Computed values

Crystal; Symmetry; Functional; Remark; Result; experiment
Gd2SbO4Br; P4/mmm; r2SCAN+rVV10; -; "largest site-resolved magnetic moment 6.80 μ_B; spontaneous magnetization 0.00 T; energy of the lowest non-ferromagnetic order relative to the ferromagnetic state -1 meV per magnetic atom"; -
tetragonal CoLaN; P42/mmc, no. 131; DFT-r2SCAN; -; "largest site-resolved magnetic moment 1.41 μ_B; spontaneous magnetization 0.00 T; Fermi-level spin polarization magnitude 0.0 %; energy of the lowest non-ferromagnetic order relative to the ferromagnetic state -8 meV per magnetic atom"; -
tetragonal InCoLi2; I-4m2, no. 119; DFT-r2SCAN; -; "largest site-resolved magnetic moment 1.88 μ_B; spontaneous magnetization 0.00 T; Fermi-level spin polarization magnitude 0.0 %; energy of the lowest non-ferromagnetic order relative to the ferromagnetic state -40 meV per magnetic atom"; -
trigonal Zr2MnLi4I12; P-31m, no. 162; r2SCAN+rVV10; -; "largest site-resolved magnetic moment 4.38 μ_B; spontaneous magnetization 0.00 T; energy of the lowest non-ferromagnetic order relative to the ferromagnetic state -2 meV per magnetic atom"; -
tetragonal GaCa2H2; I4/mmm, no. 139; r2SCAN+rVV10; the magnetic order is undecided; "largest site-resolved magnetic moment 0.33 μ_B; spontaneous magnetization 0.13 T; Fermi-level spin polarization magnitude 35 %; energy of the lowest non-ferromagnetic order relative to the ferromagnetic state 0.0 meV per magnetic atom"; -
tetragonal CuTiBaAs2; I-4m2, no. 119; DFT-r2SCAN; -; "largest site-resolved magnetic moment 0.61 μ_B; spontaneous magnetization 0.08 T; Fermi-level spin polarization magnitude 64 %; energy of the lowest non-ferromagnetic order relative to the ferromagnetic state 0.0 meV per magnetic atom"; -
monoclinic PdBr2F; C2, no. 5; r2SCAN+rVV10; -; "largest site-resolved magnetic moment 1.09 μ_B; spontaneous magnetization 0.00 T; energy of the lowest non-ferromagnetic order relative to the ferromagnetic state -15 meV per magnetic atom"; -
tetragonal NiYbBC; P4/nmm, no. 129; DFT-r2SCAN; -; "largest site-resolved magnetic moment 0.61 μ_B; spontaneous magnetization 0.00 T; Fermi-level spin polarization magnitude 0.0 %; energy of the lowest non-ferromagnetic order relative to the ferromagnetic state -6 meV per magnetic atom"; -
tetragonal Co2SrLi3P3; P4mm, no. 99; DFT-r2SCAN; the magnetic order is undecided; "largest site-resolved magnetic moment 0.68 μ_B; spontaneous magnetization 0.11 T; Fermi-level spin polarization magnitude 15 %; energy of the lowest non-ferromagnetic order relative to the ferromagnetic state 1 meV per magnetic atom"; -
tetragonal IrZr2N2; I4/mmm, no. 139; DFT-r2SCAN; the magnetic order is undecided; "largest site-resolved magnetic moment 0.12 μ_B; spontaneous magnetization 0.03 T; Fermi-level spin polarization magnitude 22 %; energy of the lowest non-ferromagnetic order relative to the ferromagnetic state 2 meV per magnetic atom"; -
C15 Ru2Th; -; DFT-r2SCAN; the magnetic order is undecided; "largest site-resolved magnetic moment 0.24 μ_B; Fermi-level spin polarization magnitude 48 %"; -
rhombohedral V3N2; R-3m, no. 166; DFT-r2SCAN; -; "largest site-resolved magnetic moment 1.13 μ_B; spontaneous magnetization 0.00 T; Fermi-level spin polarization magnitude 0.0 %; energy of the lowest non-ferromagnetic order relative to the ferromagnetic state -122 meV per magnetic atom"; -
trigonal Rh3Ru2ReLi2; P3m1, no. 156; DFT-r2SCAN; the magnetic order is undecided; "largest site-resolved magnetic moment 0.39 μ_B; spontaneous magnetization 0.05 T; Fermi-level spin polarization magnitude 9 %; energy of the lowest non-ferromagnetic order relative to the ferromagnetic state 0.4 meV per magnetic atom"; -
MoCrB2; I-4m2; DFT-r2SCAN; -; "largest site-resolved magnetic moment 1.35 μ_B; spontaneous magnetization 0.00 T; Fermi-level spin polarization magnitude 0.0 %; energy of the lowest non-ferromagnetic order relative to the ferromagnetic state -89 meV per magnetic atom"; -
cubic BiSr; Fm-3m, no. 225; DFT-r2SCAN; the magnetic order is undecided; "largest site-resolved magnetic moment 0.27 μ_B; spontaneous magnetization 0.07 T; Fermi-level spin polarization magnitude 49 %; energy of the lowest non-ferromagnetic order relative to the ferromagnetic state -2.7 meV per magnetic atom"; -
tetragonal SnZr2Sc; P4/mmm, no. 123; DFT-r2SCAN; the magnetic order is undecided; "largest site-resolved magnetic moment 0.17 μ_B; spontaneous magnetization 0.00 T; Fermi-level spin polarization magnitude 0.0 %; energy of the lowest non-ferromagnetic order relative to the ferromagnetic state -1 meV per magnetic atom"; -
hexagonal InLu2; P63/mmc, no. 194; DFT-r2SCAN; the magnetic order is undecided; "largest site-resolved magnetic moment 0.13 μ_B; spontaneous magnetization 0.06 T; Fermi-level spin polarization magnitude 36 %; energy of the lowest non-ferromagnetic order relative to the ferromagnetic state 1 meV per magnetic atom"; -
Tm2CuO4; I4/mmm; DFT-r2SCAN; 4f moments left out; "largest site-resolved magnetic moment 0.48 μ_B; spontaneous magnetization 0.00 T; energy of the lowest non-ferromagnetic order relative to the ferromagnetic state -47 meV per magnetic atom"; -
Cr2Se3; C2/m; r2SCAN+rVV10; the magnetic order is undecided; "largest site-resolved magnetic moment 3.07 μ_B; spontaneous magnetization 0.69 T; Fermi-level spin polarization magnitude 98 %; energy of the lowest non-ferromagnetic order relative to the ferromagnetic state 0.8 meV per magnetic atom"; Cr2Se3 (R-3): ordered moment 2.6 μB (for Cr, 6.5 K, quoted from the magnetic structure study of Adachi et al.)
Th2IrReI2; R3m; DFT-r2SCAN; the magnetic order is undecided; "largest site-resolved magnetic moment 0.22 μ_B; spontaneous magnetization 0.02 T; Fermi-level spin polarization magnitude 50 %; energy of the lowest non-ferromagnetic order relative to the ferromagnetic state 0.0 meV per magnetic atom"; -
inverse spinel nickel(II) aluminate; Imma, no. 74; r2SCAN+U; -; "largest site-resolved magnetic moment 1.67 μ_B; spontaneous magnetization 0.00 T; energy of the lowest non-ferromagnetic order relative to the ferromagnetic state -7 meV per magnetic atom"; -
KCrSnS4; P2/m; DFT-r2SCAN; -; "largest site-resolved magnetic moment 2.78 μ_B; spontaneous magnetization 0.00 T; energy of the lowest non-ferromagnetic order relative to the ferromagnetic state -21 meV per magnetic atom"; -
hexagonal In2FeHf6; P-62m, no. 189; DFT-r2SCAN; -; "largest site-resolved magnetic moment 1.37 μ_B; spontaneous magnetization 0.00 T; Fermi-level spin polarization magnitude 0.0 %; energy of the lowest non-ferromagnetic order relative to the ferromagnetic state -15 meV per magnetic atom"; -
YHfSb; I4/mmm; DFT-r2SCAN; the magnetic order is undecided; "largest site-resolved magnetic moment 0.06 μ_B; spontaneous magnetization 0.04 T; Fermi-level spin polarization magnitude 23 %; energy of the lowest non-ferromagnetic order relative to the ferromagnetic state 1 meV per magnetic atom"; -
orthorhombic CrLi2O3; Immm, no. 71; DFT-HSE06; -; "largest site-resolved magnetic moment 1.72 μ_B; spontaneous magnetization 0.48 T"; -
orthorhombic Ni2CuO4; Cmmm, no. 65; DFT-r2SCAN; -; "largest site-resolved magnetic moment 1.35 μ_B; spontaneous magnetization 0.00 T; Fermi-level spin polarization magnitude 0.0 %; energy of the lowest non-ferromagnetic order relative to the ferromagnetic state -22 meV per magnetic atom"; -
hexagonal SnTi3H; P63/mmc, no. 194; DFT-r2SCAN; -; "largest site-resolved magnetic moment 0.31 μ_B; spontaneous magnetization 0.26 T; Fermi-level spin polarization magnitude 56 %; energy of the lowest non-ferromagnetic order relative to the ferromagnetic state 5 meV per magnetic atom"; -
tetragonal CdAgTaTi2; I4mm, no. 107; DFT-r2SCAN; -; "largest site-resolved magnetic moment 0.68 μ_B; spontaneous magnetization 0.00 T; Fermi-level spin polarization magnitude 0.0 %; energy of the lowest non-ferromagnetic order relative to the ferromagnetic state -8 meV per magnetic atom"; -
NiCoMn2O6; R3; r2SCAN+U; -; "largest site-resolved magnetic moment 2.58 μ_B; spontaneous magnetization 0.12 T; energy of the lowest non-ferromagnetic order relative to the ferromagnetic state -59 meV per magnetic atom"; -
BaTi3O6; C2/m; r2SCAN+rVV10; the magnetic order is undecided; "largest site-resolved magnetic moment 0.40 μ_B; spontaneous magnetization 0.00 T; energy of the lowest non-ferromagnetic order relative to the ferromagnetic state -1 meV per magnetic atom"; -
rhombohedral Zn4La3NaI2; R-3m, no. 166; DFT-r2SCAN; -; "largest site-resolved magnetic moment 0.05 μ_B; spontaneous magnetization 0.00 T; Fermi-level spin polarization magnitude 17 %; energy of the lowest non-ferromagnetic order relative to the ferromagnetic state 14 meV per magnetic atom"; -
tetragonal HgHf; P4/mmm, no. 123; DFT-r2SCAN; -; "largest site-resolved magnetic moment 0.41 μ_B; spontaneous magnetization 0.18 T; Fermi-level spin polarization magnitude 22 %; energy of the lowest non-ferromagnetic order relative to the ferromagnetic state 6 meV per magnetic atom"; -